DFT results

## BaCu2O2 (I41/amd, No. 141), under uniaxial strain of -1% in the [100] direction
optB88-vdW results
hole mass (harmonic mean over directions): 0.928 m_e

## CS2 (P42/mnm, No. 136), under an applied pressure of 2 GPa
MGGAC results
remark: doubtful
hole mass (harmonic mean over directions): 0.795 m_e

## CdMnOS (Pmmn, No. 59), ↑↑↓↓ spin order
DFT (PBEsol) results
net magnetic moment: 0.0 μB per atom

## ordered W0.75Mo0.25N (Fdd2, No. 43)
DFT (r2SCAN) results
density of states within about 0.4 eV of the Fermi level: 0.518 states/eV per atom
energy relative to the Imm2 order: 1.427 meV/atom

## Cd3Hg2O6Zn (C2/c, No. 15)
DFT (r2SCAN) results
formation energy: -1.0 eV per atom

## PbSi7C3Ge5 (R3m), at 8 GPa
BLYP results
density of states within about 0.4 eV of the Fermi level: 0.103 states/eV per atom

## MoNb2S8Ta (Pmm2, No. 25), under an applied pressure of 1.5 GPa
r2SCAN+D3(BJ) results
longest distance from S to its first shell of neighbours: 2.470 Å
change in volume: -2.916 %

## half-Heusler NiSnTi
DFT (r2SCAN) results
Poisson's ratio (Hill average): 0.265
longitudinal speed of sound in a polycrystal: 5.735 km/s
transverse speed of sound in a polycrystal: 3.242 km/s
elastic Debye temperature: 416.0 K
expt.: Poisson's ratio = 0.271 (half-Heusler, polycrystal, RUS), Debye temperature = 417 K (calorimetric, low-temperature specific heat)